Computed values

| Crystal | Space group | Theory | Remark | Result | lab value |
|---|---|---|---|---|---|
| NaTlF4 | P3121 | HSE06 | - | high-frequency dielectric constant ε<sub>∞</sub> 2.46; refractive index (RI) 1.57; refractive index anisotropy (Δn) 0.011; optical reflectivity at photon energies below E<sub>g</sub> 0.049; optical polarizability 6.21 Å³ per formula unit | - |
| Mg(BF<sub>4</sub>)<sub>2</sub> | C2/m, No. 12 | HSE06 | - | high-frequency dielectric constant ε<sub>∞</sub> 1.80; refractive index (RI) 1.34; refractive index anisotropy (Δn) 0.003; optical reflectivity at photon energies below E<sub>g</sub> 0.021; optical polarizability 6.08 Å³ per formula unit | - |
| low clinoenstatite MgSiO<sub>3</sub> | - | r2SCAN | - | high-frequency dielectric constant ε<sub>∞</sub> 2.73; lattice contribution to the static dielectric constant 4.18; refractive index (RI) 1.65; refractive index anisotropy (Δn) 0.010; optical reflectivity at photon energies below E<sub>g</sub> 0.061; optical polarizability 4.54 Å³ per formula unit | refractive index = 1.654 (clinoenstatite, at 589 nm), size of the birefringence = 0.009 (clinoenstatite, single crystal, at 589 nm); MgSiO3 (Pbca): electronic permittivity = 2.66 (along c, 60 K, polarised infrared reflectance) |
| InAsSe<sub>3</sub> | Cmc2<sub>1</sub>, No. 36 | r2SCAN and r2SCAN+rVV10 | - | high-frequency dielectric constant ε<sub>∞</sub> 12.0; lattice contribution to the static dielectric constant 22.2; refractive index (RI) 3.46; refractive index anisotropy (Δn) 0.885; optical reflectivity at photon energies below E<sub>g</sub> 0.304; optical polarizability 23.1 Å³ per formula unit | - |
| Nd<sub>3</sub>SbO<sub>7</sub> | Cmcm, No. 63 | r2SCAN | has imaginary modes | high-frequency dielectric constant ε<sub>∞</sub> 4.14; refractive index (RI) 2.04; refractive index anisotropy (Δn) 0.029; optical reflectivity at photon energies below E<sub>g</sub> 0.116; optical polarizability 19.3 Å³ per formula unit; maximum polar-mode LO frequency ω<sub>LO</sub> 732 cm⁻¹ | - |
| graftonite-type Mn3(PO4)2 | P21/c | r2SCAN+U and HSE06 | - | high-frequency dielectric constant ε<sub>∞</sub> 2.93; lattice contribution to the static dielectric constant 7.51; refractive index (RI) 1.71; refractive index anisotropy (Δn) 0.022; optical reflectivity at photon energies below E<sub>g</sub> 0.069; optical polarizability 14.6 Å³ per formula unit | - |
| RbLuO<sub>2</sub> | R-3m, No. 166 | r2SCAN | - | high-frequency dielectric constant ε<sub>∞</sub> 3.54; lattice contribution to the static dielectric constant 10.8; refractive index (RI) 1.88; refractive index anisotropy (Δn) 0.102; optical reflectivity at photon energies below E<sub>g</sub> 0.094; optical polarizability 7.11 Å³ per formula unit | - |
| Al<sub>2</sub>Se<sub>2</sub>S | Imm2, No. 44 | r2SCAN and r2SCAN+rVV10 | - | high-frequency dielectric constant ε<sub>∞</sub> 5.08; lattice contribution to the static dielectric constant 2.69; refractive index (RI) 2.25; refractive index anisotropy (Δn) 0.047; optical reflectivity at photon energies below E<sub>g</sub> 0.149; optical polarizability 16.4 Å³ per formula unit | - |
| ScMoO<sub>4</sub> | Pbcn, No. 60 | HSE06 | - | high-frequency dielectric constant ε<sub>∞</sub> 6.04; refractive index (RI) 2.46; refractive index anisotropy (Δn) 0.264; optical reflectivity at photon energies below E<sub>g</sub> 0.178; optical polarizability 10.4 Å³ per formula unit | - |
| GaCl2 | Pnna | r2SCAN and r2SCAN+rVV10 | - | high-frequency dielectric constant ε<sub>∞</sub> 3.45; lattice contribution to the static dielectric constant 14.3; refractive index (RI) 1.86; refractive index anisotropy (Δn) 0.081; optical reflectivity at photon energies below E<sub>g</sub> 0.090; optical polarizability 8.45 Å³ per formula unit | - |
| Hf<sub>3</sub>O<sub>3</sub>N<sub>2</sub> | Cmc2<sub>1</sub>, No. 36 | HSE06 | - | high-frequency dielectric constant ε<sub>∞</sub> 4.72; refractive index (RI) 2.17; refractive index anisotropy (Δn) 0.120; optical reflectivity at photon energies below E<sub>g</sub> 0.137; optical polarizability 14.8 Å³ per formula unit | - |
| C5H6BiCl4N | Cc | HSE06 | - | high-frequency dielectric constant ε<sub>∞</sub> 3.16; refractive index (RI) 1.78; refractive index anisotropy (Δn) 0.108; optical reflectivity at photon energies below E<sub>g</sub> 0.078; optical polarizability 25.6 Å³ per formula unit | - |